Computed values

crystal, space group, case, functional, remark, result, measured
FOV, "P21/c, monoclinic", -, GGA-PBE, -, E_form -2.5 eV atom⁻¹, -
Al2BaSi2, "P-3m1, trigonal", -, GGA-PBE, -, volume 24 Å³ per atom, "Al2BaSi2 (Pnma): volume 23.12 Å³/atom (10 K, diffraction)"
Cu3LiO8U, "P3m1, trigonal", -, r²SCAN, -, net magnetic moment μ 0.0 Bohr magnetons per atom, -
CsLaSe2, "R-3m, rhombohedral", -, HSE06, -, theoretical minimum direct band gap 3.28 eV, -
B4LuMo, "Cmmm, orthorhombic", -, r²SCAN, -, net magnetic moment μ 0.0 Bohr magnetons per atom, -
CuHoSi, "P63/mmc, hexagonal", -, GGA-PBE, 4f levels left out, theoretical band gap 0.0 eV, -
Rb2UO4, I4/mmm, -, r²SCAN, -, ρ 5.92 g/cm³; decomposition energy ΔEd (compound minus competing phases) -90 meV per atom; atomisation energy per atom 5.46 eV atom⁻¹, -
LaMnO4Sr, "I4mm, tetragonal", -, HSE06, -, electronic band gap at the HSE06 level 0.15 eV, -
EuO5SiZr, "C2/c, monoclinic", -, r²SCAN+rVV10, the magnetic order is undecided, net magnetic moment μ 0.9 Bohr magnetons per atom, -
Ru4SnSi3, R3, no spin, r²SCAN, -, volume 14 Å³ per atom, -
Ba3GeO9Si2, "Cm, monoclinic", -, r²SCAN, -, modulus of rigidity (G) 29 GPa; E-modulus 75 GPa, -
CuPt-ordered In2SbAs, R3m, -, r²SCAN, -, E_form -0.3 eV atom⁻¹, -
vacancy-ordered double perovskite Cl6Cs2Ru, "Fm-3m, cubic", -, GGA-PBE, -, ρ 3.28 g/cm³; decomposition energy ΔEd (compound minus competing phases) -70 meV per atom; atomisation energy per atom 3.17 eV atom⁻¹; DOS at the Fermi level 1.20 per eV per atom, -
La4O4Se3, "C2/m, monoclinic", -, G0W0@r²SCAN (with r²SCAN's spin-orbit coupling added), -, minimum vertical band gap from one-shot GW with spin-orbit coupling 2.24 eV; theoretical offset of the smallest direct gap above the band gap in G0W0 with SOC 0.13 eV, -
BaNb3Sn5, "P6/mmm, hexagonal", no spin, r²SCAN, -, E_form -0.3 eV atom⁻¹, -
C2ErFe, "Amm2, orthorhombic", -, r²SCAN, -, E_form -0.3 eV atom⁻¹, -
Rb3LiS2, Ibam, -, HSE06, -, theoretical minimum direct band gap 3.00 eV, -
B4Be4TiW, "Cmmm, orthorhombic", -, r²SCAN, -, incompressibility 225 GPa, -
I6LiSc2, "P-31m, trigonal", -, r²SCAN+rVV10, -, ρ 4.58 g/cm³; atomisation energy per atom 3.46 eV atom⁻¹, -
CrMnNaTe2, "I-4m2, tetragonal", -, r²SCAN+rVV10, -, volume 26 Å³ per atom, -
CsK2Au3S3, Cmcm, -, r²SCAN+rVV10, -, theoretical band gap 2.3 eV, -
Cl4FInK2, "P4/mmm, tetragonal", -, HSE06, -, theoretical minimum direct band gap 4.91 eV, -
Fe5Li4O20Rb10, "Cmc21, orthorhombic", -, r²SCAN+U, -, volume 17 Å³ per atom, -
chalcopyrite CuGaTe2, -, -, DD-r²SCANH with spin-orbit coupling, -, DD-r2SCANH minimum direct gap minus fundamental gap 0.00 eV, -